DFT results

cuprite-type silver(I) oxide by PBEsol → V/N 17.3 Å³/atom; vs experiment: volume = 17.98 Å³/atom (diffraction)
ordered Cd0.5Hg0.5Te(11-20) surface (space group R3m, no. 160), d_slab = 7.0 Å by r2SCAN → specific surface energy 0.23 J m-2
TaMo(010) surface (space group Cmmm, no. 65), d_slab = 14.0 Å by LDA → DOS within ~0.2 eV of EF 0.784 states/eV per atom
Cd5Zn2SSe6 (space group R3m, no. 160), lithium dopant on a cadmium site (Li_Cd) (site 5 of 5), 20% Li substitution by PBE+D3(BJ) (remark: doubtful: the moment doesn't fit the electron count, so bands are partly filled on this k-mesh) → net spin magnetisation per cell 0.511 μB, largest on-site spin moment 0.179 μB
Sr2ZrSnO6 (space group P4/mmm, no. 123) by PBEsol → K0 162 GPa
ordered GaTe0.5Se0.25S0.25 (space group Cm, no. 8) by PBEsol+D3(BJ) → calculated E_gap 0.51 eV
L10 NiFe(110) surface, d_slab = 10.5 Å by PBEsol → DOS within ~0.2 eV of EF 0.869 states/eV per atom, largest on-site spin moment 2.922 μB
ordered In0.5Ga0.5Te (space group Pm, no. 6), neutral tellurium-on-indium antisite (Te_In) (site 1 of 3), 24 atoms per supercell, pure elements as reference by rev-vdW-DF2 (remark: doubtful: it includes the strain energy of another functional's geometry) → formation energy 1.02 eV